First-principles data

Within PBEsol, Zr3C (P6322, no. 182) is found to have a near-Fermi-level density of states (DOS, window half-width ≈ 0.2 eV) of 0.970 states/eV per atom.

Within HSE06, Nd2PdO4 (I4/mmm, no. 139) is found to have a highest spin magnetic moment among all atomic sites of 2.855 μB.

Se (selenium) (Pmma, no. 51) (-0.75% isotropic strain within the (010) plane) was studied in PBEsol (remark: doubtful), where its strain energy equals 1.242 meV per atom.

Ti2Ru4PtAl3 (R3m) (+3% uniaxial strain along [0001]) was studied in r²SCAN, where its atomic volume equals 14.1 A^3/atom.

A 2D sheet of PbGeSe2Te was studied in rVV10, where its E_form equals -0.04 eV per atom.

Within rSCAN, PbHgSeTe (R3m, no. 160) (under 1.5 GPa) is found to have a near-Fermi-level density of states (DOS, window half-width ≈ 0.2 eV) of 0.235 states/eV per atom and an average vF of 5.097 10⁵ m/s.

Within PET-OMat-S (machine-learned potential), Ta3NbO10 (Pmm2, no. 25) (+4.5% [001] uniaxial strain, lateral dimensions fixed) is found to have a strain energy of 19.74 meV per atom and a tension-positive uniaxial stress of 8.096 GPa.

Ru4PtNi3 (P4/mmm, no. 123) was studied in r²SCAN, where its near-Fermi-level density of states (DOS, window half-width ≈ 0.2 eV) equals 1.306 states/eV per atom.

Within r²SCAN, orthorhombic lithium manganese(III) oxide (+0.5% isotropic strain within the (010) plane) is found to have a highest spin magnetic moment among all atomic sites of 3.607 μB, a strain energy of 0.384 meV per atom and a mean in-plane normal stress in the tension-positive convention of 1.540 GPa. In experiments on LiMnO2 (Pmmn), the ordered moment is 3.69 μB (for Mn, at 11 K, by neutron diffraction, on a powder).

Within PBE, WMo (Cmmm, no. 65) (+1% isotropic strain within the (100) plane) is found to have a min. optical phonon freq. at Γ (imag. as negative) of 134.1 cm^-1.

Within r²SCAN, Ga5AlP4As2 (Cm, no. 8) is found to have an E_form of -0.53 eV per atom.

Al4Te2SeS (P3m1, no. 156) was studied in PBE+D3(BJ), where its cell length a equals 3.859 angstrom, its c-axis length equals 16.48 angstrom, its D_calc equals 3.705 g/cc, its mean NN distance equals 2.517 angstrom, its minimum distance from Te to its nearest neighbors equals 2.622 angstrom and its longest Te bond length in the first coordination shell equals 2.623 angstrom.

Within PBE+D3(BJ), Nb4S3Se5 (P3m1, no. 156) (+3% isotropic strain within the (0001) plane) is found to have a strain energy of 21.69 meV per atom and a mean in-plane normal stress in the tension-positive convention of 5.656 GPa.

antiperovskite Sr3SnO (Pm-3m, no. 221) (uniaxial [110] strain of -2%) was studied in PBE, where its strain energy equals 3.077 meV per atom and its tension-positive uniaxial stress equals -1.786 GPa.

Within PBE+D3(BJ), CdCl2-type CdBr2 (R-3m) is found to have a static relative permittivity of 8.1. Experiment gives it a static permittivity of 8.6 (C19).

GeSi3 (P3m1, no. 156) (-1% isotropic strain within the (10-10) plane) was studied in SevenNet-0 (machine-learned potential), where its atomic volume equals 21.0 A^3/atom.

TlAlTe2 (I4/mcm) was studied in PET-OMAD-S (machine-learned potential), where its bulk modulus B0 equals 26 GPa.

Ru (Fm-3m) was studied in PBE, where its elastic constant C44 equals 249.1 GPa, its Poisson's ratio from the Hill-averaged bulk and shear moduli equals 0.251, its longitudinal sound speed in the polycrystalline material equals 6.811 km/s, its aggregate shear-wave velocity VS equals 3.927 km/s and its Debye temperature derived from elastic moduli equals 540.0 K. Measurements on Ru (P63/mmc) find a longitudinal speed of sound of 6530 m/s, or 6.53 km/s. Measurements on Ru (hcp, P63/mmc) find a Poisson's ratio of 0.25 and a transverse speed of sound of 3740 m/s. Measurements on Ru (hexagonal, P63/mmc) find a Debye temperature of 600 K (approximate).

rock-salt tin arsenide (Fm-3m, no. 225) (sheared by +2.4% between the [110] and [001] axes) was studied in PBE (remark: doubtful: the k-mesh, or the interpolation on it, may be too coarse), where its strain energy equals 1.226 meV per atom and its σ_shear equals 0.704 GPa.

Within r²SCAN, tetragonal silicon disulfide (I-42d, no. 122) (remark: doubtful: it includes the strain energy of another functional's geometry) is found to have a ΔE relative to Ibam of 13.65 meV per atom.

Within LDA, HgMgSeTe (R3m, no. 160) is found to have an atomic volume of 29.8 A^3/atom.

Within PBEsol, Ba2CdTeS6 (I4/m) (at 1.5 GPa) is found to have a relative volume change of -2.924 %.

TiGeSi2O8 (Immm, no. 71) (-2% isotropic strain within the (100) plane) was studied in rigid-ion Morse (force field), where its atomic volume equals 8.9 A^3/atom.

Within PET-OMAD-S (machine-learned potential), Tl3AsS3 (R3m) (at 1.5 GPa) is found to have an atomic volume of 24.3 A^3/atom. When Tl3AsS3 (R3m) at ambient pressure is measured, the volume is 26.41 Å³/atom (diffraction).

Within PBE+U, CsB2VO6 (Pmn21, no. 31) is found to have a net magnetic moment μ of 0.00 μB per atom.

Within PET-MAD-S 1.6+D3(BJ) (machine-learned potential), In4AlSb5 (R3m, no. 160) (remark: without LO-TO splitting) is found to have a highest optical phonon frequency at Γ of 313 cm^-1.

CoNi4Si10 (R-3m, no. 166) (under 9 GPa) was studied in SevenNet-l3i5 (machine-learned potential), where its atomic volume equals 12.6 A^3/atom.

Y2Ga3N5 (I4/mmm, no. 139) was studied in PET-OMat-S (machine-learned potential), where its atomic volume equals 12.2 A^3/atom.

Y2Fe2Co15 (R-3m, no. 166) was studied in PBE, where its highest spin magnetic moment among all atomic sites equals 2.600 μB.

W2Mo (P-3m1) (+0.75% biaxial strain in the (0001) plane) was studied in PBEsol, where its atomic volume equals 15.7 A^3/atom.

RbH8InN4 (P4/n, no. 85) (-1.5% isotropic strain within the (001) plane) was studied in PBE0@PBE, where its theoretical band gap equals 4.61 eV.

GeBi2Sb2Te7 (P-3m1) (+1.5% uniaxial strain along [11-20]) was studied in rev-vdW-DF2, where its mean transverse normal strain equals -0.503 %.